Calculated properties

YPd2ZnGa2 (P-3m1) by HISS -> calculated band gap 0.00 eV
V$_{2}$W$_{5}$, (001) slab, slab thickness ca. 14 Å, Miller indices {310} in the underlying cubic lattice, Ta substitution at the outermost W positions by WC -> work function 3.21 eV
ZrTiN$_{2}$ (P-3m1) by DFT (LDA) (remark: doubtful: it includes the strain energy of another functional's geometry) -> formation energy -2.20 eV/atom
Fe$_{4}$Co$_{3}$NiB$_{4}$ (Amm2) by DFT-HSE06 (remark: doubtful: the cell isn't fully relaxed) -> density of states within about 0.4 eV of the Fermi level 0.295 states/eV per atom, spin polarisation near the Fermi level -19.49 %, largest spin moment on one atom 2.995 μB
Ba$_{2}$WO$_{5}$ (Pnma), $\mathrm{Er_{Ba}}$ defect (site 1 of 2), 1-in-8 replacement by DFT-PBEsol -> calculated widest gap near the Fermi level 1.118 eV, calculated gap between filled and empty levels 0.000 eV; vs lab value: undoped Ba2WO5 (Pnma): band gap 3.9 eV (powder, UV-vis diffuse reflectance)
U2Fe2Sn (P4/mbm) by DFT-r2SCAN -> density of states within about 0.2 eV of the Fermi level 0.604 states/eV per atom
Ba$_{2}$SrZn$_{3}$O$_{6}$ (C2) by MACE-MPA-0 (machine-learned potential) -> shear modulus (Hill average) 31.65 GPa, Young's modulus (Hill average) 83.96 GPa, highest zone-centre vibration of the computed cell 564.1 cm⁻¹, energy of mixing from BaZnO2 and SrZnO2 in the P3121 structure 1.803 meV/atom, Poisson's ratio (Hill average) 0.326, longitudinal speed of sound in a polycrystal 4.801 km/s
MgLaScIn (F-43m) by DFT-PBEsol -> density of states within about 0.4 eV of the Fermi level 0.792 states/eV per atom
TaW$_{5}$Mo$_{4}$ (P4/mmm) by DFT-r2SCAN -> lattice constant a 3.169 Å, lattice constant c 15.91 Å, density 15.42 g/cm³, mean distance to the nearest neighbour 2.739 Å, shortest distance between two atoms 2.729 Å
HfZrV4 (F-43m), Ta substituting for Hf, 1 in 4 by DFT-PBEsol -> substitution energy -0.27 eV
Hf$_{4}$AuSnN$_{2}$ (P-6m2) by DFT-r2SCAN -> formation energy -1.15 eV/atom
FeCo2Pt (P4mm) by PBEsol+SOC -> net magnetic moment 1.57 μB/atom